Calculated properties

monoclinic BaSrGeAs2 (P2_1), +1.5% (001) biaxial strain by GGA-PBEsol -> V/N 29.3 Å³/atom
tetragonal RuFe3Ga4 (P4/mmm) by GGA-PBEsol -> V/N 12.1 Å³/atom
triclinic Ca2Se3 (P-1) by PET-OMAD-S (machine-learned potential) -> V/N 25.5 Å³/atom
La2CuAu3Sn4 (P-4m2), -1.6% biaxial strain in the (110) plane by GGA-PBEsol -> V/N 22.9 Å³/atom
monoclinic Cu2HgSiTe3S (Pc) by PET-MAD-S 1.6+D3(BJ) (machine-learned potential) -> V/N 25.3 Å³/atom
Ga5N3As2 (C2) by SevenNet-0 (machine-learned potential) -> V/N 16.3 Å³/atom
epsilon-titanium(II) oxide by r²SCAN -> V/N 10.3 Å³/atom [expt.: TiO (Fm-3m): volume 9.89 Å³/atom (diffraction)]
orthorhombic La3NbO7 (Cmcm), ε_[010] = +0.8%, uniaxial by MACE-MPA-0 (machine-learned potential) -> V/N 15.3 Å³/atom [expt.: unstrained La3NbO7 (Cmcm): volume 15.01 Å³/atom (diffraction)]
trigonal NiAg2CuIn2 (P3m1), -4.5% (0001) biaxial strain by GGA-PBEsol -> V/N 15.5 Å³/atom
K2CdCl4 (C2/m) by MS1 -> V/N 28.7 Å³/atom
Sc4AsO4 (I4/m) by MACE-MPA-0 (machine-learned potential) -> V/N 13.5 Å³/atom
hexagonal barium aluminum oxide (P6_322), ε_[0001] = +2.4%, uniaxial by r²SCAN -> V/N 15.1 Å³/atom [expt.: unstrained BaAl2O4 (P6322): volume 14.88 Å³/atom (diffraction)]
trigonal SrNb2S6 (P-31m) by vdW-DF-cx -> V/N 23.9 Å³/atom
MoPt5Cu4 (P4/mmm), -2% biaxial strain in the (001) plane by r²SCAN -> V/N 13.7 Å³/atom
monoclinic Rh3ReAs4 (Pm), -2% (001) biaxial strain by r²SCAN -> V/N 15.4 Å³/atom
orthorhombic Sc2Sb2Se3Te3 (Imm2) by PET-MAD-S 1.6 (machine-learned potential) -> V/N 28.4 Å³/atom
Fe5Si (P-62m), -0.5% biaxial strain in the (0001) plane by OFR2 -> V/N 10.2 Å³/atom
C5H3I2N (Fmm2), at 3 GPa by LDA -> V/N 12.9 Å³/atom [expt.: C5H3I2N (Fmm2) at ambient pressure: volume 16.30 Å³/atom (148 K, diffraction)]
tetragonal Nb2CoIrSi2 (P-4m2) by SevenNet-0 (machine-learned potential) -> V/N 16.4 Å³/atom
trigonal InAlB2P4 (P3m1) by r²SCAN -> V/N 17.0 Å³/atom
trigonal Ga5AlN3As3 (P3m1) by r²SCAN -> V/N 16.5 Å³/atom
triclinic C10H12N2O8Te2 (P-1) by HSE06+D3 -> V/N 10.9 Å³/atom
tetragonal La-326 (I4/mmm) by GGA-PBEsol -> V/N 13.4 Å³/atom [expt.: volume 13.83 Å³/atom (298 K, diffraction)]
MoRu6Co3 (P3m1) by r²SCAN -> V/N 13.1 Å³/atom
Fe7Co (Pmmm) by MACE-MPA-0 (machine-learned potential) -> V/N 11.8 Å³/atom
monoclinic tantalum diarsenide (C2/m), ε_[010] = +1.5%, uniaxial by r²SCAN -> V/N 18.3 Å³/atom
Pt3Pd4Sn (C2/m) by GGA-PBEsol -> V/N 15.3 Å³/atom
orthorhombic Ca3ScNSb2 (Immm), ε_[010] = +0.5%, uniaxial by BEEF-vdW -> V/N 24.9 Å³/atom
orthorhombic CoIr2Ni3GeSi5 (Pmm2) by r²SCAN -> V/N 12.3 Å³/atom
AgBC4N4 (P-43m) by HSE06 -> V/N 19.3 Å³/atom
monoclinic Au3Ni4In2 (C2/m), +2% (001) biaxial strain by HSE06 -> V/N 15.2 Å³/atom
CaCu5-type YCo5, ε_[11-20] = +1.5%, uniaxial by GGA-PBEsol -> V/N 13.2 Å³/atom [expt.: unstrained YCo5 (P6/mmm): volume 14.02 Å³/atom (diffraction)]